Calculated properties

## ordered Ga$_{0.25}$Al$_{0.75}$N [Amm2]
WC results
computed electronic band gap: 3.12 eV
experiment: Ga0.25Al0.75N (alloy, wurtzite, P63mc): band gap = 5.25 eV (film, 300 K, deep-UV photoluminescence)

## zinc-blende BeO
hybrid DFT (HSE06) results
computed electronic band gap: 8.68 eV
experiment: BeO (P63mc): band gap = 10.6 eV

## MgZnSSe [Pmm2]
GW (G₀W₀@HSE06) results
computed electronic band gap: 3.92 eV

## Pt$_2$HfSe$_3$Te$_3$ [P3m1]
DFT (LDA) results
computed electronic band gap: 0.00 eV

## ZnLiPO$_4$ [I-4]
hybrid DFT (HSE06) results
computed electronic band gap: 6.24 eV

## β-MoB, +2.4% isotropic strain within the (100) plane
hybrid DFT (HSE06) results
computed electronic band gap: 0.00 eV
experiment: unstrained MoB (β, Cmcm): band gap = 0 eV (metallic, no gap)

## PtHgF6 [R-3]
TPSS results
computed electronic band gap: 2.04 eV

## Ag$_2$NaKC$_4$N$_4$ [P2/m]
DFT (PBEsol) results
computed electronic band gap: 2.88 eV

## MoAs [P4/nmm]
HISS results
computed electronic band gap: 0.00 eV

## Au$_2$Ge$_2$BiSb [Pm], uniaxially strained by -0.5% along [001]
TM results
computed electronic band gap: 0.00 eV

## Zn$_3$BeTe$_4$ [P-43m]
CAM-B3LYP results
computed electronic band gap: 5.12 eV

## ordered Mg$_{0.75}$Hg$_{0.25}$Te [P-43m], +3% strain along the [001] axis, no transverse cell relaxation
DD-RSH-CAM results
computed electronic band gap: 2.20 eV

## CdLiCs$_2$F$_6$ [I4/mmm]
N12 results
computed electronic band gap: 0.00 eV

## MoSiSb [I4mm]
r²SCAN+D3(BJ)+SOC results
computed electronic band gap: 0.00 eV

## TlKS$_3$ [Cmc2$_1$], +1.12% [001]/[010] shear strain
DFT (LDA) results
computed electronic band gap: 0.60 eV

## monoclinic Cu2ZnSnSeSTe2 [Cm]
TASK results
remark: doubtful: so small a gap may close between the k-points
computed electronic band gap: 0.04 eV

## Ruddlesden-Popper SnBa$_2$O$_4$, uniaxially strained by +1.5% along [100]
hybrid DFT (HSE06) results
computed electronic band gap: 4.28 eV

## MgSr$_5$ [P4/mmm], lattice parameters set to Ca$_5$Mg values
hybrid DFT (HSE06) results
computed electronic band gap: 0.00 eV

## NiPtCo$_2$Cu$_2$ [P4/mmm], +0.5% isotropic strain within the (001) plane
DFT (LDA) results
computed electronic band gap: 0.00 eV

## GaScTe$_3$ [Cmc2$_1$]
optB88-vdW results
computed electronic band gap: 0.28 eV

## Cu$_2$SrSiS$_4$ [I-42m]
hybrid DFT (HSE06) results
computed electronic band gap: 2.61 eV
experiment: Cu2SrSiS4 (trigonal): band gap = 3.04 eV

## GeSn9 [R3m], -1.5% biaxial strain in the (0001) plane
hybrid DFT (HSE06) results
computed electronic band gap: 0.00 eV

## ZnLuAsO [P4/nmm]
DFT (LDA) results
computed electronic band gap: 0.96 eV

## BiO$_2$ [C2/c], uniaxially strained by +3% along [001]
HISS results
computed electronic band gap: 2.98 eV
experiment: unstrained BiO2 (monoclinic, C2/c): optical gap = 2.0 eV (powder, UV-Vis diffuse reflectance)